Simulation summary

SevenNet-0 (machine-learned potential) gives monoclinic Y5Mo2O12 (space group C2/m) (+3% strain applied along the [100] axis) a volume per atom of 14 Å³ per atom. In the lab, unstrained Y5Mo2O12 (C2/m) shows a volume of 13.10 Å³/atom (diffraction).

DFT-PBEsol gives trigonal MgHg7S4Se4 (space group P3m1) (+2.4% equibiaxial strain in (11-20)) an energy relative to the unstrained structure of 6.526 meV atom⁻¹ and an average in-plane stress (tensile positive) of 1.713 GPa.

DFT-r2SCAN predicts that NaSrHgBi (space group F-43m) (-3% biaxial strain in the (001) plane) has a volume per atom of 29 Å³ per atom.

DFT (LDA) gives ZnAs2 (space group I4122) a calculated energy band gap of 0.3 eV. In experiments on ZnAs2 (P21/c), the band gap is 0.92 eV.

DFT-r2SCAN predicts that rhombohedral PdCo2RhO6 (space group R3) (R3 ordering, 25% unlike pairs) has a net magnetization of 0.1 μ_B/atom.

HSE06+D3 predicts that triclinic HfZrPdS6 (space group P1) (+1% equibiaxial strain in (010)) has a largest Pd–ligand distance in the first coordination shell of 2.366 angstrom and a (010) out-of-plane strain of -1.594 %.

DFT (LDA) predicts that hexagonal VAu3 (space group P63/mmc) has a maximum site-projected spin moment of 2.190 μ_B.

PET-OMat-S (machine-learned potential) gives Nb5Ag2 (space group I4/mmm) (+2.4% biaxial strain in the (110) plane) an energy relative to the unstrained structure of 9.123 meV atom⁻¹ and an average in-plane stress (tensile positive) of 3.224 GPa.

GFN1-xTB (tight binding) gives trigonal WTi2S2Se4 (space group P3m1) (-2% equibiaxial strain in (0001)) (remark: doubtful: it relaxed to a cell whose proportions differ from the given one's by over 8%) a volume per atom of 18 Å³ per atom.

DFT-HSE06 predicts that trigonal Zr3Pt2NiGe3 (space group P3m1) (+1% equibiaxial strain in (11-20)) has a unit cell dimension a of 4.308 angstrom, a cell parameter along the c axis of 10.59 angstrom, a density of 9.256 g cm⁻³, a mean NN distance of 2.591 angstrom, a minimum first-shell coordination distance d_min of Pt of 2.630 angstrom and a largest Pt–ligand distance in the first coordination shell of 2.709 angstrom.

DFT-PBEsol predicts that monoclinic BaCrMoO6 (space group Cm) (lattice fixed to that of CaCrMoO6) has a density of states N(E) averaged over approximately E_F ± 0.2 eV of 0.361 states/eV per atom, a spin polarisation near the Fermi level of 94.27 % and a maximum site-projected spin moment of 1.372 μ_B.

DFT (LDA) gives orthorhombic RbAlS2 (space group Ama2) a ΔH_f of -1.4 eV per atom.

PET-OMat-S (machine-learned potential) predicts that tetragonal RuAgCo2Al4 (space group I4/mmm) (remark: without LO-TO splitting) has a top zone-centre optical mode of 351 cm-1.

DFT (LDA) gives monoclinic InGeSb (space group Cm) (remark: doubtful: it includes the strain energy of another functional's geometry) a ΔH_f of 0.1 eV per atom.

DFT-r2SCAN gives monoclinic Hf2TiSiO8 (space group P2/m) a density of 7.217 g cm⁻³, a mean NN distance of 1.911 angstrom, a unit cell dimension a of 4.602 angstrom, a b-axis length of 3.035 angstrom, a cell parameter along the c axis of 9.243 angstrom and an angle β between the conventional lattice vectors a and c of 91.36 °.

r²SCAN+D4 predicts that monoclinic C3H6Se (space group P21/c) has a ΔH_f of -0.1 eV per atom.

PBEsol+DMFT gives BaFeRhO6 (space group P312) (at 1.5 GPa) a maximum long-time d-shell magnetic moment in the paramagnetic phase of 2.332 μ_B and an instantaneous d-shell moment (maximum over sites) of 2.757 μ_B.

DFT-r2SCAN predicts that Sr2SnMg2Se5 (space group I4mm) has a density of 4.563 g cm⁻³, a mean NN distance of 2.768 angstrom, a unit cell dimension a of 4.232 angstrom, a cell parameter along the c axis of 29.96 angstrom and a mean Sr-site bond distance (CN = 6) of 3.038 angstrom.

OFR2 predicts that tetragonal MgY2Ag (space group P4mm) has a density of states N(E) averaged over approximately E_F ± 0.2 eV of 1.322 states/eV per atom, an average band velocity magnitude at E_F of 2.431 10⁵ m/s and a structural energy difference relative to the P4/mmm form of 97.44 meV atom⁻¹.

r²SCAN+rVV10 predicts that trigonal WMo3Se3Te5 (space group P3m1) (remark: doubtful: it includes the strain energy of another functional's geometry) has a ΔH_f of -0.4 eV per atom.

DFT-r2SCAN predicts that In5As3S3 (space group Pmm2) (+3.6% biaxial strain in the (010) plane, other dimensions held) has a calculated E_g^dir of 0.580 eV.

SCAN+rVV10 gives monoclinic ScSeF (space group C2/m) a ΔH_f of -2.9 eV per atom.

DFT-r2SCAN gives CoGe (space group P6/mmm) a density of 8.114 g cm⁻³, a mean NN distance of 2.402 angstrom, a unit cell dimension a of 4.930 angstrom, a cell parameter along the c axis of 3.838 angstrom and a mean Co-site bond distance (CN = 10) of 2.435 angstrom. In experiments on CoGe (Ni3Sn4 type, C2/m), the density is 8.24 g/cm³ (pycnometric).

DFT-HSE06 predicts that monoclinic HfTa2W8 (space group C2/m) (+0.75% strain applied along the [001] axis) has a density of states N(E) averaged over approximately E_F ± 0.4 eV of 0.423 states/eV per atom, an energy relative to the unstrained structure of 0.835 meV atom⁻¹ and a uniaxial stress (tension positive) of 2.193 GPa.

DFT (LDA) gives cubic Be5Fe (space group F-43m) (-1.5% strain applied along the [001] axis) a density of states N(E) averaged over approximately E_F ± 0.2 eV of 0.554 states/eV per atom, a spin polarisation near the Fermi level of -34.46 %, a maximum site-projected spin moment of 0.980 μ_B, a magnetocrystalline anisotropy energy (MAE, easy axis positive) of -0.002 meV atom⁻¹, a uniaxial magnetocrystalline anisotropy constant K_u (positive for easy axis) of -0.048 MJ/m³ and a m_L (most magnetic element) of 0.094 μ_B.

DFT-r2SCAN predicts that La2PtO4 (space group I4/mmm) has a density of states N(E) averaged over approximately E_F ± 0.2 eV of 0.162 states/eV per atom.

PET-OMAD-S (machine-learned potential) gives monoclinic ordered Mg0.25Hg0.75Se (space group C2/m) a ΔH_f of -0.4 eV per atom.

PET-MAD-S 1.6 (machine-learned potential) predicts that tetragonal Zr3Pd4As4 (space group I-42m) (remark: without LO-TO splitting) has a top zone-centre optical mode of 230 cm-1.

DFT-r2SCAN predicts that MgHg2S3 (space group Cc) has a volume per atom of 25 Å³ per atom.

DFT-HSE06 gives tetragonal AgGaGeSe4 (space group I-4) a calculated energy band gap of 2.2 eV. Measurements on Ag0.5Ga0.5Ge0.5Se2 (alloy, I-42d) find a band gap of 1.86 eV.

r²SCAN+rVV10 predicts that orthorhombic Pt3GeS4 (space group Pmm2) has a density of states N(E) averaged over approximately E_F ± 0.2 eV of 0.475 states/eV per atom.

DFT-r2SCAN predicts that cubic ScNi2 (space group Fd-3m) (-1% strain applied along the [001] axis) has a volume per atom of 13 Å³ per atom. Experimentally, unstrained ScNi2 (Fd-3m) has a volume of 13.72 Å³/atom (diffraction).